First-principles data

Task: estimate the HSE06@PBE result for the (001) surface of rock-salt AgBr [Fm-3m] (5.8 Å film).
Answer: calculated band gap 2.56 eV
As measured, bulk AgBr (NaCl structure, Fm-3m) has a band gap of 2.68 eV (indirect, at low temperature).

Q: What does revPBE give for the (110) TiNbRu2 surface [P4/mmm] (6.5 Å thick) (remark: doubtful)?
A: The density of states within about 0.2 eV of the Fermi level is 0.769 states/eV per atom.

Task: estimate the MACE-MPA-0 (machine-learned potential) result for monoclinic HfO2 [P21/c].
Answer: volume 11.8 Å³ per atom
Measurements on it find a volume of 11.53 Å³/atom (diffraction).

Q: What does HSE06@PBE give for a neutral Te interstitial in Mg2STe [P3m1] (32-atom cell)?
A: The calculated widest gap near the Fermi level is 2.231 eV and the calculated gap between filled and empty levels is 2.231 eV.

Task: estimate the SevenNet-l3i5 (machine-learned potential) result for Sr2ZrTiO6 [Fm-3m] (remark: doubtful: the cell and its end members may not have kept one structure).
Answer: energy of mixing from SrTiO3 and SrZrO3 in the Pm-3m structure 0.138 meV/atom

Task: estimate the DFT-PBEsol result for the (11-20) Ti2InC MAX phase surface (6.2 Å thick).
Answer: work function 3.56 eV

Q: What does revPBE give for the (010) surface of NbW2Mo [Cmm2] (4.5 Å film) (remark: doubtful: it includes the strain energy of another functional's geometry)?
A: The surface energy is 2.84 J/m².

Task: estimate the mBJ result for orthorhombic perovskite KNbO3.
Answer: calculated widest gap near the Fermi level 2.888 eV and calculated gap between filled and empty levels 2.888 eV

Task: estimate the HSE06@PBE result for a 2D sheet of ordered Hf0.5Zr0.5S2 [P2/m] (thickness 1 layer).
Answer: calculated smallest direct gap 2.095 eV

Q: What does SevenNet-0 (machine-learned potential) give for the (100) AlTaO4 surface [C2/m] (11.6 Å thick)?
A: The surface energy is 1.33 J/m².

Q: What does DFT-PBEsol give for Te8S [C2]?
A: The lowest optical phonon at the zone centre (negative if imaginary) is 30.62 cm⁻¹.

Q: What does HSE06@PBE give for the (11-20) GaAlO3 surface [R-3] (9.8 Å thick)?
A: The ionization potential is 8.40 eV.

Task: estimate the PBE+D3(BJ) result for a 2D sheet of tetragonal SnO (2 monolayers).
Answer: mean distance to the nearest neighbour 2.243 Å, height between the outermost atoms 7.161 Å and mean spacing of the layers 4.811 Å

Task: estimate the DFT-PBE result for Sn2PtSSe5 [Cm].
Answer: calculated widest gap near the Fermi level 0.600 eV and calculated gap between filled and empty levels 0.600 eV

Task: estimate the DFT (r2SCAN) result for SiWO4 [Cmmm].
Answer: volume 9.3 Å³ per atom

Q: What does DFT-PBEsol give for the (11-20) CoAl surface [R-3m] (5.4 Å thick)?
A: The density of states within about 0.2 eV of the Fermi level is 0.996 states/eV per atom, the spin polarisation near the Fermi level is -48.69 % and the largest spin moment on one atom is 1.028 μB.